A sheet of Hf2ZrS6 in C2/m (1 layer) was studied in DFT (LDA), where its theoretical energy band gap equals 1.00 eV.
Within HSE06@PBE, beta-quartz germanium dioxide in P6$_2$22 is found to have a theoretical energy band gap of 4.86 eV. Measurements on GeO2 (rutile, P42/mnm) find a band gap of 4.68 eV (10 K, optical absorption).
rhombohedral Bi2Se3 in R-3m was studied in PBEsol+D3(BJ), where its theoretical energy band gap equals 0.30 eV. When it is measured, the band gap is 0.27 eV (tetradymite, 298 K).
Within rev-vdW-DF2, rhombohedral ordered AlP$_{0.5}$As$_{0.5}$(11$\bar{2}$0) in R3m (film 9.9 angstroms in thickness) is found to have a theoretical energy band gap of 0.89 eV.
polar orthorhombic hafnium oxide in Pca2$_1$ was studied in DFT-PBEsol, where its theoretical energy band gap equals 4.33 eV. In the lab, HfO2 (monoclinic, P21/c) shows a band gap of 5.7 eV.
Within revPBE, monoclinic Sr$_2$CN$_2$Cl$_2$ in C2/m is found to have a theoretical energy band gap of 4.45 eV.
zincblende silicon carbide(110) (film thickness: 6.2 Å, termination: H) was studied in PBE0@PBE, where its theoretical energy band gap equals 4.10 eV. In experiments on bulk SiC (3C, F-43m), the band gap is 2.2 eV (298 K).
hcp palladium(10$\bar{1}$0) (film 4.7 angstroms in thickness) was studied in PW91, where its theoretical energy band gap equals 0.00 eV. As measured, bulk Pd (Fm-3m) has a band gap of 0 eV (a metal, no gap).
Within DFT-PBE, trigonal Al$_2$GaAs$_3$(11$\bar{2}$0) in P3m1 (film 10.0 angstroms in thickness) is found to have a theoretical energy band gap of 0.73 eV.
monoclinic ordered GaP$_{0.8}$As$_{0.2}$(010) in Cm (film 3.9 angstroms in thickness) was studied in HSE06@PBE, where its theoretical energy band gap equals 2.51 eV. In experiments on bulk GaP0.8As0.2 (alloy, F-43m), the band gap is 2.06 eV (polycrystal, indirect, photovoltaic and luminescence).
Within HSEsol, HfTiO4 in P21212 is found to have a theoretical energy band gap of 4.33 eV. As measured, HfTiO4 (orthorhombic, Pbcn) has an optical gap of 3.42 eV (film, as deposited, indirect allowed transition, XPS Hf:Ti 0.48:0.52, optical absorption).
Within HSE06@PBE, chalcopyrite lithium indium telluride(110) (film 4.6 angstroms in thickness) is found to have a theoretical energy band gap of 2.37 eV. Experiment gives bulk LiInTe2 (tetragonal, I-42d) a band gap of 1.5 eV (direct).
Within DFT-PBEsol, trigonal CrVSe$_2$(10$\bar{1}$0) in P$\bar{3}$m1 (film 12.6 angstroms in thickness) (remark: not the ground state; doubtful) is found to have a theoretical energy band gap of 0.00 eV.
zincblende Si$_{0.5}$Ge$_{0.5}$(110) (film thickness: 13.8 Å, termination: H) was studied in HSE06@PBE, where its theoretical energy band gap equals 1.50 eV. When Si0.5Ge0.5 (alloy, amorphous) is measured, the optical gap is 1.45 eV (film, hydrogenated a-Si,Ge:H, about 50 at.% Ge, glow discharge, Tauc plot).
A (110) thin film of FeCo (ca. 12 Å thick) was studied in DFT-PBE, where its theoretical energy band gap equals 0.00 eV.
monoclinic ordered GeS$_{0.2}$Te$_{0.8}$ in Cm was studied in HSE06@PBE, where its theoretical energy band gap equals 0.67 eV.